DFT results

- Sn3S5Te (P3m1): rev-vdW-DF2 energy of formation -0.41 eV/atom
- Al4PAsSb2 (Cm), -1.5% [001] uniaxial strain: PBEsol mean electron mass 0.35 m_e
- Mg2Pt4B (Cmmm), at 12 GPa: r²SCAN longest distance from B to its first shell of neighbours 2.060 Å, change in volume -5.822 %
- ordered GaSe0.75S0.25 (Cm), sheared by +0.75% between the [010] and [100] axes: rev-vdW-DF2 hole mass (harmonic mean over directions) 0.246 m_e, energy relative to the unstrained cell 0.048 meV/atom, shear stress 0.086 GPa
- Sr2ZnSb2 (Cmc2_1): PBEsol lattice constant a 4.629 Å, lattice constant b 17.28 Å, lattice constant c 7.790 Å, density 5.160 g/cm³, mean distance to the nearest neighbour 2.960 Å
- GaAl4As5 (I-4m2), -1% uniaxial strain along [110]: HSE06 mean transverse strain 0.330 %
- HfRh (P4/mmm), same cell size and shape as TiRh: r²SCAN density of states within about 0.2 eV of the Fermi level 0.778 states/eV per atom, mean Fermi velocity 5.453 10⁵ m/s, shear modulus (Hill average) 68.98 GPa, Young's modulus (Hill average) 193.9 GPa, elastic constant C11 418.0 GPa, elastic constant C12 266.1 GPa
- Na2BeGeSb2 (P3m1): PET-OMAD-S (machine-learned potential) volume 25.2 Å³/atom
- KSbF6 (Fm-3m): LDA (remark: doubtful) hole mass (harmonic mean over directions) 8.973 m_e
- LaZnGa (Imm2): HSE06 computed band gap 0.00 eV
- Zr4N (Pm-3m): HSE06 volume 18.8 Å³/atom
- MnCdS2 (P-4m2), same cell size and shape as MnCoS2: r²SCAN+rVV10 reflectance at 589 nm 28.27 %, refractive index at 589 nm 3.255, extinction coefficient at 589 nm 0.216, refractive index at 193 nm 2.310, extinction coefficient at 193 nm 1.418
- Zn7HgSe7Te (P3m1), +1% [0001] uniaxial strain: HSE06 lattice constant a 4.092 Å, lattice constant c 27.29 Å, density 5.619 g/cm³, mean distance to the nearest neighbour 2.500 Å, shortest distance from Zn to its first shell of neighbours 2.470 Å, longest distance from Zn to its first shell of neighbours 2.668 Å
- YS2 (C2/m): HSE06 computed smallest direct gap 3.150 eV, shear modulus (Hill average) 32.89 GPa, Young's modulus (Hill average) 86.14 GPa, Poisson's ratio (Hill average) 0.310, longitudinal speed of sound in a polycrystal 5.671 km/s, transverse speed of sound in a polycrystal 2.977 km/s
- Ca2MgAg4Zn3 (P-4m2): r²SCAN volume 20.7 Å³/atom
- LaScAl2O6 (P4/mmm), sheared by +2.25% between the [100] and [001] axes: PBEsol computed band gap 1.97 eV
- HfPd2In (P4/mmm), +0.75% uniaxial strain along [100]: r²SCAN volume 18.1 Å³/atom
- NiAl (R-3m): PBEsol volume 12.2 Å³/atom; vs lab value: NiAl (Pm-3m): volume 11.96 Å³/atom (diffraction)
- Ti2OF5 (Imm2): LAK (remark: doubtful: it includes the strain energy of another functional's geometry) energy of formation -3.72 eV/atom
- Mg5Hg2Se7 (R3m): r²SCAN volume 27.2 Å³/atom
- FrRb2Ag3Sb2 (R-3m): PET-MAD-S 1.6 (machine-learned potential) elastic constant C44 12.16 GPa, Poisson's ratio (Hill average) 0.303, longitudinal speed of sound in a polycrystal 2.342 km/s, transverse speed of sound in a polycrystal 1.245 km/s, elastic Debye temperature 125.9 K
- C11H7N (P21), at 3 GPa: HSE06+D3 lattice constant a 3.633 Å, lattice constant b 13.00 Å, lattice constant c 7.038 Å, density 1.550 g/cm³, mean distance to the nearest neighbour 1.138 Å, shortest distance from N to its first shell of neighbours 1.156 Å
- CaInBr3 (R3m), same cell size and shape as CaInCl3: PET-OMAD-S (machine-learned potential) bulk modulus 36 GPa
- Ru6Al4SiGe (C2/m), -1% [100] uniaxial strain: r²SCAN reflectance at 589 nm 24.75 %, refractive index at 589 nm 2.249, extinction coefficient at 589 nm 1.183, refractive index at 193 nm 2.542, extinction coefficient at 193 nm 1.147
- Ta4TiAl3 (Fmmm): SevenNet-l3i5 (machine-learned potential) lowest optical phonon at the zone centre (negative if imaginary) 47.75 cm⁻¹
- BaCa2Cu2Al2 (R-3m): MACE-MPA-0 (machine-learned potential) (remark: doubtful: it relaxed to a cell whose proportions differ from the given one's by over 8%) elastic constant C44 22.57 GPa, Poisson's ratio (Hill average) 0.300, longitudinal speed of sound in a polycrystal 3.601 km/s, transverse speed of sound in a polycrystal 1.925 km/s, elastic Debye temperature 214.0 K
- AlCoNiCu (Pmmm): LDA (remark: doubtful: it relaxed to a cell whose proportions differ from the given one's by over 8%) computed band gap 0.00 eV
- NaLi2AgI4 (I-4): HSE06 computed band gap 4.23 eV
- Mg2Zn4SeTe5 (P3m1), same cell size and shape as Cd2Zn4SeTe5: vdW-DF-C09 computed smallest direct gap 0.853 eV
- SnBiAs2 (R3m): BEEF-vdW density of states within about 0.2 eV of the Fermi level 0.557 states/eV per atom, mean Fermi velocity 5.182 10⁵ m/s
- SrCrF6 (R-3m): r²SCAN largest spin moment on one atom 2.028 μB
- CsGaTe2 (Ama2), sheared by +0.75% between the [100] and [001] axes: PET-MAD-S 1.6 (machine-learned potential) energy relative to the unstrained cell 0.027 meV/atom, shear stress 0.021 GPa